Task: estimate the PBEsol result for monoclinic Mg3MnO4 (space group #12) (+1.5% uniaxial strain along [001]).
Answer: atomic volume 9.8 Å³/atom

Task: estimate the PBE+U result for orthorhombic Sr2Y2Fe4O11 (space group #65).
Answer: cell length a 7.893 Å, b lattice parameter 15.45 Å and cell parameter along the c axis 3.855 Å

Task: estimate the PBEsol result for Li2TaNbO6 (space group R3) (+2% biaxial strain in the (0001) plane).
Answer: conduction-band effective mass 1.21 m₀

Task: estimate the BLYP+D3 result for tetragonal Na2SrGeS4 (space group #121) (+3% uniaxial strain along [001]).
Answer: calculated lowest direct bandgap 2.541 eV
When unstrained Na2SrGeS4 (R3c) is measured, the band gap is 3.8 eV (powder, optical absorption edge).

Q: What does PET-OMat-S (machine-learned potential) give for KGdRu2S6 (space group P4/mmm)?
A: The elastic modulus C44 is 19.68 GPa, the isotropic Poisson ratio (VRH) is 0.380, the longitudinal wave speed cL in a polycrystal is 4.982 km s⁻¹, the aggregate shear-wave velocity VS is 2.191 km s⁻¹ and the θD from the mean sound velocity is 270.7 K.

Q: What does LDA give for LaPd5 (space group P6/mmm)?
A: The atomic volume is 17.5 Å³/atom.
As measured, it has a volume of 17.97 Å³/atom (diffraction).

Q: What does PBE+D3(BJ) give for CuYTe2 (space group P-4m2)?
A: The E_f is -0.66 eV per atom.

Task: estimate the PBE result for FeSi (space group Fm-3m) (remark: not the ground state).
Answer: atomic volume 13.3 Å³/atom

Q: What does PBEsol give for rhombohedral Zn2SnSiO6 (space group #146) (-1.2% biaxial strain in the (0001) plane)?
A: The cell length a is 5.017 Å, the cell parameter along the c axis is 13.81 Å, the ρ is 6.182 g/cm³, the mean nearest-neighbor separation is 1.867 Å, the smallest first-neighbour distance of zinc is 1.975 Å and the maximum first-shell Zn–neighbour separation r_max is 2.243 Å.

Q: What does PBEsol give for hexagonal Zn3PbTe4 (space group #186)?
A: The lowest optical phonon frequency at Γ (imaginary shown as negative) is 23.08 cm⁻¹.

Q: What does PBEsol give for tetragonal Ga2Al2AsSb3 (space group #115)?
A: The bulk modulus B0 is 56 GPa.

Q: What does LDA give for Mo?
A: The elastic modulus C44 is 111.8 GPa.
When it is measured, the C44 is 109 GPa (bcc, single crystal).

Task: estimate the PBEsol result for HgZn2S2Se (space group P3m1).
Answer: atomic volume 22.3 Å³/atom

Q: What does r2SCAN give for trigonal CdZnSSe (space group #156) (+3% biaxial strain in the (11-20) plane, other dimensions held)?
A: The calculated electronic band gap is 1.03 eV.
When Cd0.5Zn0.5S0.5Se0.5 (wurtzite, P63mc) is measured, the band gap is 2.43 eV (film, 300 K, optical transmission).

Task: estimate the revPBE result for β-V2N (-1% uniaxial strain along [11-20]).
Answer: calculated electronic band gap 0.00 eV

Task: estimate the PBE result for orthorhombic Hf2CoNi3Si4 (space group #21) (-0.75% biaxial strain in the (001) plane).
Answer: atomic volume 13.5 Å³/atom

Q: What does revPBE+D3(BJ) give for Cd3SSe2 (space group I-4m2)?
A: The elastic modulus C33 is 60.67 GPa, the elastic modulus C44 is 17.08 GPa, the isotropic Poisson ratio (VRH) is 0.396, the longitudinal wave speed cL in a polycrystal is 3.616 km s⁻¹, the aggregate shear-wave velocity VS is 1.501 km s⁻¹ and the θD from the mean sound velocity is 167.3 K.

Q: What does TPSS give for a two-dimensional (2D) nanosheet of PbI2 (+1% biaxial strain in its plane)?
A: The calculated lowest direct bandgap is 2.985 eV.

Task: estimate the PBEsol result for monoclinic CdZnW2O8 (space group #3) (-0.8% biaxial strain in the (100) plane).
Answer: strain energy per atom 1.067 meV/atom and average in-plane stress (tensile positive) -1.661 GPa

Q: What does PBEsol give for cubic Co7Ru (space group #229)?
A: The net magnetic moment μ is 1.69 μB per atom.

Q: What does PBEsol give for tetragonal MnCuTe2 (space group #123)?
A: The E_f is 0.04 eV per atom.

Task: estimate the LDA result for orthorhombic In6Ga2Te7S (space group #38) (at 3 GPa).
Answer: atomic volume 25.7 Å³/atom

Task: estimate the MACE-MPA-0 (machine-learned potential) result for hexagonal MoZrN2 (space group #194).
Answer: atomic volume 11.1 Å³/atom

Q: What does PBE give for rhombohedral PbCdSeTe (space group #160)?
A: The cell length a is 4.364 Å, the cell parameter along the c axis is 21.29 Å, the ρ is 7.465 g/cm³, the mean nearest-neighbor separation is 3.008 Å, the smallest first-neighbour distance of tellurium is 3.056 Å and the maximum first-shell Te–neighbour separation r_max is 3.242 Å.

Task: estimate the PET-OMAD-S (machine-learned potential) result for CsSnCl2Br (space group P4/mmm) (+3% biaxial strain in the (001) plane).
Answer: strain energy per atom 11.14 meV/atom and average in-plane stress (tensile positive) 1.579 GPa

Task: estimate the LDA result for rhombohedral MnZnO3 (space group #155) (+3% biaxial strain in the (0001) plane, other dimensions held).
Answer: net magnetic moment μ 0.00 μB per atom

Task: estimate the SevenNet-0 (machine-learned potential) result for tetragonal FeNi2 (space group #139).
Answer: Voigt–Reuss–Hill shear modulus 44.58 GPa, aggregate Young's modulus Y (VRH) 119.2 GPa, elastic modulus C11 189.0 GPa, elastic modulus C12 59.97 GPa, elastic modulus C13 108.5 GPa and elastic modulus C33 176.7 GPa

Q: What does PBE give for triclinic LuAg2GaO4 (space group #2) (C2/m order)?
A: The atomic volume is 14.2 Å³/atom.

Q: What does rev-vdW-DF2 give for trigonal Re4S3Se3Te2 (space group #156)?
A: The electronic density of states near the Fermi level (within about 0.4 eV) is 0.825 states/eV per atom, the spin polarisation of the electronic states near the Fermi level is 2.73 % and the maximum spin magnetic moment on a single atom is 0.294 Bohr magnetons.

Task: estimate the PBEsol result for monoclinic TiNbN2 (space group #12).
Answer: electronic density of states near the Fermi level (within about 0.4 eV) 0.428 states/eV per atom

Task: estimate the PBEsol result for rhombohedral KNbS3 (space group #160).
Answer: calculated lowest direct bandgap 1.320 eV

Q: What does rev-vdW-DF2 give for Li2MgPb (space group Fm-3m)?
A: The E_f is -0.28 eV per atom.